Computed values

formula  space group  system  measured  method  remark  result
orthorhombic Mg4H7F  No. 38  -  -  PET-MAD-S 1.6 (machine-learned potential)  -  Hill shear modulus 31.08 GPa; Hill Young's modulus EH 79.03 GPa; Poisson's ratio (Hill) 0.272; longitudinal sound velocity vl (polycrystalline) 7.679 km/s; transverse acoustic velocity vT in polycrystalline form 4.301 km/s; ΘD (elastic) 658.2 K
monoclinic In3As2Sb  No. 8  Cm site ordering, fraction of unlike pairs = 44%  -  MACE-MPA-0 (machine-learned potential)  -  ΘD (elastic) 193.8 K
Ni2PAs  C2/m  at 4 GPa  -  PBE  -  total density of states (TDOS) at EF 0.425 states/eV per atom
triclinic Cd4AsPCl2  No. 1  -  -  PET-OMat-S+D3(BJ) (machine-learned potential)  -  formation enthalpy -0.43 eV atom⁻¹
MnP-type platinum monogermanide  No. 62  -  volume = 16.14 Å³/atom (diffraction)  PBEsol  -  cell volume per atom 16.2 Å³/atom
monoclinic In3Ga2As2Sb3  No. 8  +1.5% axial strain along [100] at fixed cross-section  -  PBEsol  -  E(ε) − E(0) 1.862 meV atom⁻¹; axial stress under uniaxial loading (tensile positive) 1.391 GPa
monoclinic W2Mo2SeTe7  No. 6  -  -  PBE+D3(BJ)  -  minimum distance from Mo to its nearest neighbors 2.531 Å; first-shell Mo bond distance (max.) 2.847 Å
monoclinic Ga3AlP2As2  No. 6  -0.8% equibiaxial strain in (001)  -  PBE  -  first-shell P bond distance (max.) 2.394 Å; strain perpendicular to the (001) plane 0.434 %
tetragonal TaAl  No. 123  -  -  TPSS  -  near-Fermi-level density of states (DOS, window half-width ≈ 0.2 eV) 0.395 states/eV per atom; average band velocity magnitude at EF 5.912 10⁵ m/s
trigonal Ba2ZrTiSe6  No. 164  under an applied pressure of 4.5 GPa  -  PBEsol  -  near-Fermi-level density of states (DOS, window half-width ≈ 0.2 eV) 0.326 states/eV per atom
rhombohedral ordered Cd0.2Mg0.8S  No. 160  -  -  LDA  -  calculated Eg 2.13 eV
In5Sb4As  R3m  -3% uniaxial strain along [0001]  -  PBEsol  -  ⟨ε⊥⟩ 0.774 %
tetragonal Ba2TiTaO6  No. 123  -1.2% equibiaxial strain in (100)  -  PBEsol  -  near-Fermi-level density of states (DOS, window half-width ≈ 0.2 eV) 0.204 states/eV per atom; E(ε) − E(0) 4.926 meV atom⁻¹; average in-plane stress (σxx + σyy)/2 (tensile > 0) -4.893 GPa
BiSb3SeTe5  -  sheet  -  LDA  doubtful  ionisation energy 5.21 eV
orthorhombic Ni2CuSn  No. 40  -  Ni2CuSn (Fm-3m): volume = 13.05 Å³/atom (diffraction)  PBE  -  cell volume per atom 13.6 Å³/atom
Sc8AlInN10  P2/m  +4.5% biaxial strain in the (001) plane, other dimensions held  -  LDA  doubtful  E(ε) − E(0) 69.42 meV atom⁻¹
cubic Nb3Sn (niobium-tin)  No. 221  under an applied pressure of 1.5 GPa  Nb3Sn (Pm-3n) at ambient pressure: volume = 18.49 Å³/atom (diffraction)  r2SCAN  -  cell volume per atom 18.5 Å³/atom
rhombohedral Zn2HfSnO6  No. 146  +1.6% equibiaxial strain in (11-20)  -  PBEsol  -  strain perpendicular to the (11-20) plane -1.381 %
orthorhombic ordered GdGe0.5Si0.5  No. 38  -  -  PBE  -  near-Fermi-level density of states (DOS, window half-width ≈ 0.2 eV) 0.681 states/eV per atom; average band velocity magnitude at EF 3.284 10⁵ m/s; spin polarization ratio near the Fermi energy -25.53 %; largest atomic spin magnetic moment 7.056 Bohr magnetons
cubic gallium antimonide  -  -  -  PET-MAD-S 1.6 (machine-learned potential)  -  cell volume per atom 28.9 Å³/atom
trigonal SrZn2Sb2  No. 164  -  -  PBEsol  -  near-Fermi-level density of states (DOS, window half-width ≈ 0.2 eV) 0.042 states/eV per atom
Cu2GaAlO4  P-3m1  -  -  PBE  -  crystal density 5.532 g/cm^3; mean NN distance 1.899 Å; unit cell dimension a 2.946 Å; lattice parameter c 11.49 Å; average distance from the Ga site to its 6 nearest neighbors 1.995 Å
demicheleite-(Br) (bismuth sulfobromide)  -  -  a = 8.155, b = 4.064, c = 9.86 Å (powder X-ray diffraction, on the paper's own axes), density = 6.83 g/cm³ (298 K, X-ray)  PBE+D3(BJ)  -  unit cell dimension a 8.154 Å; b lattice parameter 4.054 Å; lattice parameter c 9.731 Å; crystal density 6.628 g/cm^3; mean NN distance 2.769 Å; minimum distance from Bi to its nearest neighbors 2.630 Å
cubic KCl (potassium chloride)  No. 225  in the unit cell of RbCl  unstrained KCl (NaCl type, Fm-3m): static permittivity = 4.85 (infrared reflectivity oscillator fit)  r2SCAN+D4  -  total (electronic + ionic) dielectric constant 6.8
monoclinic Cd2YNbO6  No. 9  -  -  PBE  -  cell volume per atom 15.4 Å³/atom
FeOCl-type zirconium nitride bromide  -  -0.8% equibiaxial strain in (001)  -  r2SCAN+D3(BJ)  -  first-shell Zr bond distance (max.) 2.143 Å; strain perpendicular to the (001) plane 0.687 %
trigonal SnBi4Te7  No. 164  +1.2% equibiaxial strain in (0001)  -  rev-vdW-DF2  doubtful: the gap is so narrow that the bands may be inverted  electron effective mass m* 0.10 m_e
orthorhombic W2MoSi6  No. 21  -1.2% equibiaxial strain in (100)  -  PBEsol  -  unit cell dimension a 4.601 Å; b lattice parameter 7.835 Å; lattice parameter c 6.511 Å; crystal density 8.944 g/cm^3; mean NN distance 2.532 Å; minimum distance from Si to its nearest neighbors 2.526 Å
monoclinic CoNiAl  No. 8  -  -  PET-OMat-S (machine-learned potential)  -  cell volume per atom 11.6 Å³/atom
orthorhombic AgCuIn2  No. 25  under an applied pressure of 4 GPa  -  r2SCAN  -  near-Fermi-level density of states (DOS, window half-width ≈ 0.2 eV) 0.261 states/eV per atom; average band velocity magnitude at EF 9.891 10⁵ m/s
trigonal Nb5ZrN6  No. 164  -  -  PBEsol  -  calculated Eg 0.00 eV
monoclinic TaPt3Se8  No. 10  ε_biax = +3.6% in the (100) plane, all other strains zero  -  r2SCAN  doubtful: the average over energy may be far from the value at the Fermi level itself, and can even change the other way  near-Fermi-level density of states (DOS, window half-width ≈ 0.4 eV) 0.348 states/eV per atom